At the a switching path (energies and Berry phases in r²SCAN+rVV10) level, γ-CrO2H in No. 36 shows an intrinsic coercive field of 38.9 MV/cm. At the r²SCAN+rVV10 level, SnGeF4 in No. 20 shows a ρ of 4.50 g/cm^3, a ΔE vs. competing phases of 54 meV/atom and an E_coh of 4.16 eV/atom. At the r2SCAN meta-GGA level, W2KO6 in No. 227 shows a ΔH_f of -2.29 eV/atom. At the rVV10 level, ZrCl3 in No. 193 shows an average volume per atom of 26.3 A^3/atom. Experiment gives ZrCl3 (C2/m) a volume of 40.84 Å³/atom (diffraction). At the DD-RSH-CAM with spin-orbit coupling level, GaPSeS3 in No. 1 shows a calculated E_g of 3.46 eV. At the r²SCAN+rVV10 level, La2SeI in R-3m shows an average volume per atom of 31.1 A^3/atom. At the PBEsol, quasi-harmonic to first order level, La3In4Ge in I4/mcm shows a mean linear CTE (300–1000 K, PBEsol) of 13.8 10⁻⁶/K, a direction-averaged linear CTE at 300 K from PBEsol of 13.4 10⁻⁶/K, a Grüneisen γ (PBEsol, 300 K) of 1.58 and an α_V B_T (300 K, PBEsol) of 2.38 MPa/K. According to r2SCAN meta-GGA, Cr2Li2O7 in No. 12 has a magnetization M of 0.00 μB per atom. At the r²SCAN+rVV10 level, NaSe in No. 194 shows an average volume per atom of 24.6 A^3/atom. At the r2SCAN meta-GGA level, BiRh3Ca2 in No. 166 shows a magnetization M of 0.00 μB per atom. At the DFT (PBEsol) level, CoS in No. 129 shows a ρ of 4.93 g/cm^3 and an electronic density of states at the Fermi level N(E_F) of 0.76 per eV per atom. In the lab, CoS (P63/mmc) shows a density of 5.95 g/cm³. At the an independent-particle absorption spectrum (r²SCAN, shifted to G0W0's gap) level, LuBa3Sb2O9 in No. 71 (gap: G0W0, wavelength: 285, thickness: 500) shows a calculated offset of the absorption edge above E_g of 0.14 eV, a real refractive index (285 nm) of 2.26 and a birefringence at a wavelength of 285 nm of 0.748. At the r2SCAN meta-GGA level, InKO2 in No. 122 (remark: without LO-TO splitting) shows a maximum zone-center phonon frequency (no LO-TO splitting) of 651 cm⁻¹. According to r2SCAN meta-GGA, Sm2VO8P in No. 119 has an incompressibility of 137 GPa. At the DFT (PBE) level, BaCO3 in No. 186 shows an average volume per atom of 15.7 A^3/atom. Experimentally, BaCO3 (Pnma) has a volume of 15.19 Å³/atom (diffraction). At the r²SCAN+rVV10 level, Hf4C2NCl2 in P-3m1 shows a ΔH_f of -1.65 eV/atom. According to r2SCAN meta-GGA, RbGaCr2O8 in C2/m has a magnetization M of 0.00 μB per atom. According to anisotropic Eliashberg theory in PBEsol, MoTi2H2 in No. 139 has a T_c obtained by solving the anisotropic Eliashberg equations of 4.5 K. At the r²SCAN+rVV10 level, Rh3SBr7 in No. 156 shows a magnetization M of 0.00 μB per atom. At the an independent-particle absorption spectrum (r²SCAN+rVV10, shifted to HSE06's gap) level, rutile TiO2 in No. 136 (gap: HSE06, wavelength: 589, thickness: 500) shows a calculated offset of the absorption edge above E_g of 0.51 eV, a spread in the absorption edge across light polarizations of 0.05 eV, an α(589 nm) of 0.00 per μm, a photovoltaic efficiency limit for an absorber thickness of 500 nm of 0.3 %, a real refractive index (589 nm) of 2.57 and a birefringence at a wavelength of 589 nm of 0.193. Experiment gives it a refractive index of 2.903 (rutile, at 589 nm, higher of two principal indices) and a size of the birefringence of 0.2871 (rutile, single crystal, at 589 nm, positive uniaxial). At the r2SCAN meta-GGA level, MoTiZr2Ge2 in No. 71 shows a magnetization M of 0.00 μB per atom. According to r2SCAN meta-GGA, SnPtCa in No. 62 has a ρ of 8.76 g/cm^3, a ΔE vs. competing phases of -89 meV/atom, an E_coh of 4.66 eV/atom and an electronic density of states at the Fermi level N(E_F) of 0.37 per eV per atom. At the r²SCAN+rVV10 level, YNaRb2Cl6 in No. 225 shows a magnetization M of 0.00 μB per atom. According to r²SCAN with the coupling to phonons, IrBaSi3 in No. 107 has a r2SCAN Sommerfeld coefficient of 5.84 mJ/(mol K²).